First-principles data

With DFT (r2SCAN), we obtain for Sr2Mg10Hg2Pb7 (I4mm) a volume of 28.2 Å³ per atom. In experiments on TaMoN (P4/nmm), the volume is 12.34 Å³/atom (diffraction). Calculations on TaMoN (P4/nmm) with DFT (r2SCAN) yield a volume of 12.3 Å³ per atom.